[N12] Al5 As4 In2 P3 (#160) (remark: doubtful: it includes the strain energy of another functional's geometry): E_form = -0.29 eV/atom
[AM05+SOC] Ba2 Mn1 Nb1 O6 (#225), AFM, alternating (111) planes (remark: doubtful: it includes the strain energy of another functional's geometry): energy difference ΔE with respect to the ferromagnetically initialised state = 152.8 meV per Mn atom
[r2SCAN] EuLi4P3 (P4/mmm): c13 = 20.66 GPa, c33 = 75.52 GPa, c44 = 43.87 GPa, highest spin moment of any atom = 6.726 Bohr magnetons, Voigt-Reuss-Hill Poisson ratio ν_VRH = 0.171, longitudinal wave speed cL in a polycrystal = 5.435 km/s
[vdW-DF3-opt2] Ge3 S2 Te4 (#156), at p = 4 GPa: mean density of states in a window of roughly ±0.2 eV centred on EF = 0.590 states/eV per atom
[PET-OMat-S (machine-learned potential)] Ir1 Ti1 V3 Zr1 (#160) (remark: without LO-TO splitting): highest phonon wavenumber at q = 0 (without LO–TO splitting) = 362 cm⁻¹
[r2SCAN+D3(BJ)] C2 I4 O2 Pt2 (#15), -0.8% isotropic strain within the (010) plane (remark: doubtful): reciprocal of the direction-averaged inverse hole effective mass = 1.909 m_0
[r2SCAN+D3(BJ)] S3 Ta1 (#11): density ρ = 6.412 g/cm^3, mean nearest-neighbour (NN) spacing = 2.461 Å, lattice parameter a = 4.926 Å, lattice parameter b = 3.337 Å, lattice parameter c = 8.814 Å, cell angle beta (conventional cell) = 97.86 degrees [observed: S3 Ta1 (monoclinic, P21/m): density 6.2 g/cm³ (X-ray diffraction)]
[HSE06] Co1 P4 Rh3 Sb4 (#1): theoretical direct gap Eg,dir = 0.717 eV
[r2SCAN] In1 Mg2 Ru1 (#194): density ρ = 5.691 g/cm^3, mean nearest-neighbour (NN) spacing = 2.697 Å, lattice parameter a = 4.615 Å, lattice parameter c = 8.368 Å, average of the 3 shortest interatomic distances from the In site = 2.664 Å
[MACE-MPA-0 (machine-learned potential)] RhPt3 (Pmmn): E_form = 0.05 eV/atom
[PBEsol] Al2 Co4 Mo1 Ta1 (#123), -1.5% isotropic strain within the (001) plane: net magnetization = 0.51 μB/atom
[SevenNet-0 (machine-learned potential)] Cu3 Ir1 (#12): Hill-averaged shear modulus GH = 52.81 GPa, VRH Young's modulus = 143.9 GPa, Voigt-Reuss-Hill Poisson ratio ν_VRH = 0.363, longitudinal wave speed cL in a polycrystal = 4.410 km/s, polycrystalline shear wave velocity = 2.048 km/s, elastic-constant Debye temperature TD = 294.9 K
[HSE06] SrCuSe2 (P4/mmm): mean density of states in a window of roughly ±0.2 eV centred on EF = 0.204 states/eV per atom, average Fermi velocity = 10.48 10⁵ m/s
[rVV10] C6H6S6 (#14), at p = 4.5 GPa (remark: doubtful): reciprocal of the direction-averaged inverse hole effective mass = 2.032 m_0
[HSE06] Ga1 Mg1 Pd6 (#123) (remark: doubtful: the k-mesh, or the interpolation on it, may be too coarse): mean density of states in a window of roughly ±0.2 eV centred on EF = 0.623 states/eV per atom, Hill-averaged shear modulus GH = 37.88 GPa, VRH Young's modulus = 104.7 GPa, c11 = 171.7 GPa, c12 = 129.9 GPa, c13 = 140.8 GPa
[LAK] rhombohedral LaAlO3 (#167), +2% biaxial strain in (10-10), no Poisson relaxation: theoretical direct gap Eg,dir = 4.669 eV [observed: unstrained LaAlO3 (R-3c): band gap 5.6 eV (single crystal, optical measurement)]